According to HSE06, triclinic Ag2Cs2HfSSe3 (P1) has a calculated band gap of 2.8 eV.
At the HSE06 level, rhombohedral BaCaTe2 (R3m) (on the lattice of BaSrTe2) shows a calculated band gap of 2.5 eV.
At the HSE12 level, tetragonal Ag2BC2 (I4/mmm) shows an elastic constant C33 of 46.35 GPa, an elastic constant C44 of 5.44 GPa and a Poisson's ratio (Hill average) of 0.339.
At the EAM (force field) level, cubic AlCuNiTi (F-43m) (at 4 GPa) (remark: without LO-TO splitting) shows a highest zone-center phonon of 272 cm-1.
At the PET-OMAD-S (machine-learned potential) level, cinnabar HgTe shows an elastic constant C44 of 16.40 GPa, a Poisson's ratio (Hill average) of 0.319, a longitudinal speed of sound in a polycrystal of 2.327 km/s, a transverse speed of sound in a polycrystal of 1.199 km/s and an elastic Debye temperature of 128.8 K. Experimentally, HgTe (F-43m) has a Poisson's ratio of 0.344 (isotropic average of measured elastic constants) and a longitudinal speed of sound of 2.76 km/s (298 K). Experimentally, HgTe (zincblende, F-43m) has a Debye temperature of 148 K (calorimetric, low-temperature limit).
According to r2SCAN, orthorhombic PtV5 (Cmmm) (on the lattice of V5Ni) (remark: without LO-TO splitting) has a highest zone-center phonon of 328 cm-1.
At the BEEF-vdW level, Hf2S3Te (Pm) shows a volume of 27 Å³/atom.
According to RPA@r2SCAN, trigonal CdMg2S6Zn3 (P3m1) has a formation energy of -1.1 eV/atom.
According to HSE06, cubic MoNbTaW (F-43m) has a density of states within about 0.2 eV of the Fermi level of 0.607 states/eV per atom and a mean Fermi velocity of 7.907 10⁵ m/s.
According to PBEsol, Ba2BiI (R-3m) (remark: doubtful) has a static dielectric constant of 15.
According to r2SCAN, cubic Ba2O6RhV (Fm-3m) (remark: doubtful) has a hole mass (harmonic mean over directions) of 2.179 m_e.
At the HSE06 level, AgSbF6 (R-3) (remark: without LO-TO splitting) shows a highest zone-center phonon of 636 cm-1.
According to PBEsol, trigonal HgMg4Te6Zn (P3m1) has an elastic constant C13 of 26.67 GPa, an elastic constant C33 of 65.57 GPa, an elastic constant C44 of 10.28 GPa, a Poisson's ratio (Hill average) of 0.354, a longitudinal speed of sound in a polycrystal of 3.398 km/s and a transverse speed of sound in a polycrystal of 1.616 km/s.
At the GW (G0W0@PBEsol) level, rhombohedral AgCl5Li4 (R3m) (+2% uniaxial strain along [1-100]) shows a calculated smallest direct gap of 4.904 eV.
At the PET-MAD-S 1.6+D3(BJ) (machine-learned potential) level, monoclinic CaCl3N3Sr3Zn2 (Cm) shows a shear modulus (Hill average) of 30.08 GPa, a Young's modulus (Hill average) of 75.57 GPa, a highest zone-centre vibration of the computed cell of 460.8 cm⁻¹, an energy of mixing from SrCaNCl and SrZnNCl in the R3m structure of -47.60 meV/atom, a Poisson's ratio (Hill average) of 0.256 and a longitudinal speed of sound in a polycrystal of 4.679 km/s.
According to mBEEF, cubic MoReV2 (F-43m) has a density of states within about 0.2 eV of the Fermi level of 0.476 states/eV per atom and a mean Fermi velocity of 5.962 10⁵ m/s.